Ca5S4Se (C2/m, no. 12), [001]–[010] shear strain: +0.75%
functional: HSE06
theoretical bandgap: 3.26 eV

C2Cl3N (Cmc21), at 3 GPa
functional: r2SCAN
hole effective mass mh* harmonically averaged over directions: 1.819 m0

CuInPd2 (P4/mmm, no. 123)
functional: PBEsol
DOS near EF (about ±0.2 eV): 0.210 states/eV per atom
⟨vF⟩: 6.204 10⁵ m/s

MgMn2PbTe4 (R3m, no. 160)
functional: HSE06
remark: not the ground state
ΔEf: -0.66 eV atom⁻¹

orthorhombic palladium monosilicide, +2.25% [010] uniaxial strain
functional: HSE06
DOS near EF (about ±0.2 eV): 0.182 states/eV per atom

Ca3O14Sc3Si2Ta (P321, no. 150)
functional: r2SCAN
remark: doubtful
electron effective mass: 4.77 m0

Si5Ge3C2 (Cm), at 9 GPa
functional: PBEsol
theoretical bandgap: 0.00 eV

zincblende gallium(III) antimonide (F-43m, no. 216)
functional: LDA+SOC
theoretical bandgap: 0.00 eV
experiment: band gap 0.67 eV (zincblende, 300 K)

CoY3Zn2 (P4/mmm, no. 123)
functional: r2SCAN
magnetic moment: 0.09 Bohr magnetons per atom

CoFeSc2 (P4/mmm, no. 123)
functional: PBEsol
cell volume per atom: 14.5 Å³/atom

Bi2CaNa4 (R-3m, no. 166)
functional: PBEsol
ΔEf: -0.49 eV atom⁻¹

HfZr2VN4 (Cm), +0.75% uniaxial strain along [100]
functional: HISS
theoretical bandgap: 0.00 eV

C8H20Cl4Se2Sn (P2_1/c, no. 14), under an applied pressure of 0.5 GPa
functional: r2SCAN+D3(BJ)
hole effective mass mh* harmonically averaged over directions: 2.778 m0

CoCrPt6 (P4mm, no. 99), (001) in-plane biaxial strain of -2%
functional: HSE06
theoretical bandgap: 0.00 eV

MoAl5 (R-3c)
functional: PBEsol
ΔEf: -0.24 eV atom⁻¹

GaVZn (P6_3/mmc, no. 194), under an applied pressure of 6 GPa
functional: SevenNet-0 (machine-learned potential)
cell volume per atom: 13.5 Å³/atom

InS2Sb (R3m, no. 160), (0001) in-plane biaxial strain of +0.75%
functional: HSE06
theoretical bandgap: 0.83 eV

Gd2S3-type Y2O3 (Pnma)
functional: r2SCAN
cell volume per atom: 12.8 Å³/atom
experiment: Y2O3 (Ia-3): volume 14.81 Å³/atom (diffraction)

Pt6SnTi (P4/mmm, no. 123)
functional: HSE06
ΔEf: -0.79 eV atom⁻¹

ErIrSi3 (I4mm, no. 107), -1.6% [001] uniaxial strain
functional: MGGAC
magnetic moment: 0.53 Bohr magnetons per atom

C5H10N2Te2 (C2/c, no. 15), under an applied pressure of 4 GPa
functional: TASK
theoretical min. direct gap: 1.895 eV

Al2IrMn2PtRh2 (P-4m2, no. 115)
functional: WC
magnetic moment: 1.11 Bohr magnetons per atom

orthorhombic CuO2Sr, [001]–[100] shear strain: +2.25%
functional: PBEsol+DMFT
highest long-lived on-site d-electron moment in the paramagnetic (PM) phase: 0.797 μB
highest instantaneous on-site magnetic moment of the d electrons: 0.923 μB

palladium(II) metaarsenate (P-31m, no. 162), +1% (10-10) biaxial strain, out-of-plane dimension fixed
functional: LAK
DOS near EF (about ±0.2 eV): 0.459 states/eV per atom